First-principles data

crystal, space group, system, functional, result, lab value
hexagonal FeBa3N3, P6_3/m, "C replacing N (C(N)), sublattice concentration 1/12", PBEsol, length of lattice vector a 7.949 Å; lattice constant c 5.506 Å; average distance from the dopant atom to the nearest neighboring atom 1.667 Å; relative change in volume per atom 0.832 %, -
rhombohedral PtSrBaGe (11-20), R3m, d_slab = 8.8 Å, LDA, density of electronic states g(E) within roughly 0.2 eV on either side of the Fermi level 0.911 states/eV per atom, -
tetragonal GaNiV, I4mm, -, PBEsol, density of electronic states g(E) within roughly 0.4 eV on either side of the Fermi level 0.753 states/eV per atom, -
In6As5Sb, C2, "neutral As vacancy (site 3 of 5), 36-atom cell, from the pure elements", r2SCAN, formation energy E_f 2.84 eV, -
Pt7Ag4, C2/m, "(001) surface, 20.1 Å film", r2SCAN, γ_surf 1.63 J/m², -
tetragonal AgCuBeCl4, I-4, -, PBEsol+U, average electron effective mass 0.38 m0, -
monoclinic SnAl2ZnN4, Pm, -, DD-RSH-CAM, calculated largest energy gap near the Fermi level 2.682 eV; calculated energy of the lowest unoccupied state relative to the highest occupied state 2.682 eV, -
monoclinic Al2InSc3N6, C2/m, "neutral Sc vacancy (V(Sc)) (site 2 of 2), supercell size: 36 atoms, reference: pure elements", PET-OMat-S+D3(BJ) (machine-learned potential), formation energy E_f 9.07 eV, -
VMoRu, P4/nmm, "Cr substituting for V, 1 in 8", r2SCAN, substitution energy 1.21 eV, -
orthorhombic NiRuSi, Pnma, -, HSE06, E_form -0.59 eV per atom, -
monoclinic Mo2Nb2S3Se5, Cm, "As replacing Se (As(Se)) (site 1 of 5), sublattice concentration 1/15", rev-vdW-DF2, density of electronic states g(E) within roughly 0.4 eV on either side of the Fermi level 0.480 states/eV per atom, -
tetragonal plumbous oxide, I4/m, "neutral Pb self-interstitial (Pb(i)), calculated in a cell of 24 atoms", HSE06, calculated largest energy gap near the Fermi level 1.633 eV; calculated energy of the lowest unoccupied state relative to the highest occupied state 0.000 eV, "PbO (P4/nmm): band gap 1.94 eV (an indirect gap, at 300 K, by optical absorption, on a single crystal)"